| Formula | Space group | System | Functional | Calculated band gap [eV] | experimental value |
|---|---|---|---|---|---|
| CsCaP | P4/nmm | (001) in-plane biaxial strain of +0.5% | HSE06 hybrid DFT | 2.4 | - |
| ordered Zn<sub>0.25</sub>Cd<sub>0.75</sub>O | Pm-3m | - | DFT (PBEsol) | 0.0 | Zn0.25Cd0.75O (alloy, Fm-3m): optical gap 2.8 eV |